r2SCAN meta-GGA run on cubic InHf3N4 (space group #221) finished: ΔE_f = -1.29 eV atom⁻¹
r2SCAN meta-GGA run on trigonal VMo4AlC4 (space group #156) finished: volume per atom = 11.3 Å³ per atom
HSE06 hybrid DFT run on rhombohedral FeF3 (space group #148) finished: net magnetic moment μ = 0.00 μB per atom
r2SCAN+rVV10 run on orthorhombic KCuI4 (space group #63) finished: density ρ = 4.54 g/cc, energy above the lowest-energy combination of other phases = 81 meV/atom, cohesive energy E_c = 2.39 eV atom⁻¹
DFT (PBE) run on cubic K3VSe4 (space group #217) finished: calculated smallest direct gap = 1.08 eV
r2SCAN meta-GGA run on cubic InCr2O4 (space group #227) finished: ΔE_f = -2.04 eV atom⁻¹
r2SCAN meta-GGA run on spinel MgMn2O4 (space group #141) finished: largest local moment = 3.24 μ_B, saturation magnetization = 0.00 T, energy of the lowest non-ferromagnetic order relative to the ferromagnetic state = -70 meV per magnetic atom; vs expt.: MgMn2O4 (phase not stated): saturation moment per atom 0.029 μB (4.2 K, approximate)
HSE06 hybrid DFT run on CdSiAs2 (space group C222) finished: calculated smallest direct gap = 1.08 eV; vs expt.: CdSiAs2 (I-42d): band gap 1.6 eV